Formula & Space group & Method & Result & experiment \\
\hline
orthorhombic ordered CoSeI$_{0.5}$Cl$_{0.5}$ & Pmm2 & r2SCAN+rVV10 & maximum sphere-projected spin moment 0.28 μ_B & - \\
monoclinic La$_{2}$MoMnSi$_{2}$C & Cm & r²SCAN & maximum sphere-projected spin moment 2.85 μ_B & - \\
monoclinic MgMnP$_{4}$O$_{12}$ & C2/c & r2SCAN+U & maximum sphere-projected spin moment 4.22 μ_B; average spin splitting in the highest 1 eV of occupied states 0.003 eV; average spin splitting within 1 eV above the conduction band minimum 0.010 eV & - \\
monoclinic Sr$_{2}$NpZrO$_{6}$ & C2/m & r2SCAN+U & maximum sphere-projected spin moment 2.59 μ_B & - \\
tetragonal Mn$_{5}$Si$_{3}$ & I4mm & r²SCAN & maximum sphere-projected spin moment 2.94 μ_B & Mn5Si3 (P63/mcm): ordered moment = 2.3 μB (for Mn, the largest of the sites' moments) \\
orthorhombic Ca$_{2}$MnS$_{3}$ & Pnma & r²SCAN & maximum sphere-projected spin moment 4.05 μ_B; energy difference E$_{non}$-AM − E$_{AM}$ between the most stable non-altermagnetic and altermagnetic orders -73 meV per magnetic atom & - \\
monoclinic Sr$_{3}$BiMn$_{2}$Ti$_{2}$O$_{12}$ & C2/m & r2SCAN+U & maximum sphere-projected spin moment 2.95 μ_B & - \\
Co2CrO5 & C2/c & r2SCAN+U & maximum sphere-projected spin moment 1.87 μ_B; energy difference E$_{non}$-AM − E$_{AM}$ between the most stable non-altermagnetic and altermagnetic orders -4.7 meV per magnetic atom & - \\
monoclinic Y$_{2}$Co & C2/m & r²SCAN & maximum sphere-projected spin moment 1.31 μ_B & - \\
NASICON-type Na$_{4}$Fe$_{2}$(PO$_{4}$)$_{3}$ & - & r2SCAN+U & maximum sphere-projected spin moment 3.79 μ_B; energy difference E$_{non}$-AM − E$_{AM}$ between the most stable non-altermagnetic and altermagnetic orders -43 meV per magnetic atom & - \\
orthorhombic YCr$_{2}$SiC & Cmcm & r²SCAN & maximum sphere-projected spin moment 1.86 μ_B; energy difference E$_{non}$-AM − E$_{AM}$ between the most stable non-altermagnetic and altermagnetic orders -196 meV per magnetic atom & - \\
monoclinic HfVTe$_{4}$ & C2/m & r2SCAN+rVV10 & maximum sphere-projected spin moment 1.76 μ_B & - \\
orthorhombic MnPd$_{8}$Bi$_{2}$ & Immm & r²SCAN & maximum sphere-projected spin moment 4.26 μ_B & - \\
orthorhombic Sc$_{6}$CuIn$_{5}$ & Cmmm & r²SCAN & maximum sphere-projected spin moment 0.27 μ_B & - \\
orthorhombic CeGd$_{2}$TaO$_{7}$ & Cmcm & r2SCAN+U & maximum sphere-projected spin moment 6.83 μ_B; average spin splitting in the highest 1 eV of occupied states 0.000 eV; average spin splitting within 1 eV above the conduction band minimum 0.005 eV; energy difference E$_{non}$-AM − E$_{AM}$ between the most stable non-altermagnetic and altermagnetic orders 0.1 meV per magnetic atom & - \\
monoclinic Na$_{2}$LiMn(CO$_{3}$)(PO$_{4}$) & P2$_{1}$/m & r2SCAN+U & maximum sphere-projected spin moment 4.19 μ_B & - \\